DFT results

ordered Ta2.5Nb0.5W2 [No. 123] | r2SCAN | reflectance (450 nm) 48 % | reflectance (550 nm) 48 % | reflectance (633 nm) 54 % | reflectance (650 nm) 56 %
C16H16O5 [No. 4] | r²SCAN+rVV10 | electron mass (along b) 7.6 m_e | electron mass (along a) 11 m_e
Rb2HgAuI6 [C2/m] | r²SCAN+rVV10 | mean electron effective mass 0.95 m_e
ordered Rb0.375K0.625H [No. 166] | r2SCAN | electrons per atom (filled shells, Rb 4p) 6.0 | band centre from the valence band top (filled shells, Rb 4p) -10.45 eV | electrons per atom (filled shells, K 3p) 6.0 | band centre from the valence band top (filled shells, K 3p) -13.11 eV | electrons per atom (filled shells, H 1s) 1.6 | band centre from the valence band top (filled shells, H 1s) -0.46 eV
Ag6Ga5 [No. 12] | r2SCAN | mean Bader basin volume (Ag) 18.7 Å³ | mean Bader basin volume (Ga) 16.2 Å³
Li2MnV(PO4)2(OH)2 [No. 2] | r²SCAN+U | distance to the next valence band of its spin 0.18 eV
CuAgZn4 [No. 123] | r2SCAN | permittivity at 633 nm (ε1) -8.3 | permittivity at 633 nm (ε2) 21
Ho2Au2Sn [No. 136] | r2SCAN (remark: 4f levels left out) | calculated band gap 0.0 eV
Sr2Cu(SeO3)3 [P-1] | r2SCAN | elastic constant (C24) 2.6 GPa | elastic constant (C25) 0.4 GPa | elastic constant (C26) 6.8 GPa | elastic constant (C34) -4.1 GPa | elastic constant (C35) 5.6 GPa | elastic constant (C36) -4.6 GPa
chromium(II,III) fluoride (Cr2F5) [No. 15] | r²SCAN+U | largest spin moment within a sphere 3.06 μB | best other order less best altermagnet -0.5 meV per magnetic atom; vs experiment: ordered moment 3.59 μB (for Cr, the larger of two sites', assigned to Cr²⁺, at 2 K, by neutron diffraction, on a powder)
Li2(UO2)3(P2O7)2 [No. 2] | r²SCAN + SOC | valence spin splitting 0.00 meV | valence spin splitting coefficient α 0.00 eV Å | conduction spin splitting 0.00 meV | conduction spin splitting coefficient α 0.00 eV Å
La2AlSn [No. 11] | r2SCAN | field gradient Vzz (Al) -1.87 ×10²¹ V/m² | field gradient's asymmetry (Al) 0.86 | quadrupole coupling size (Al) 6.64 MHz | highest NQR line (Al) 1.80 MHz | field gradient Vzz (Sn) -6.38 ×10²¹ V/m² | field gradient's asymmetry (Sn) 0.96
Y2ScGe2 [No. 71] | r2SCAN | calculated band gap 0.0 eV
CsTl3Br4 [No. 65] | r²SCAN+rVV10 | electron mass (along c) 0.30 m_e | electron mass (along a) 0.31 m_e | electron mass (along b) 1.3 m_e
CaLa2RhO6 [No. 14] | r2SCAN | nearest neighbours (Rh–O) 1.99 Å | nearest neighbours (Ca–O) 2.27 Å | nearest neighbours (La–O) 2.40 Å
Mn7V5O16 [No. 14] | r²SCAN+U | calculated band gap 0.6 eV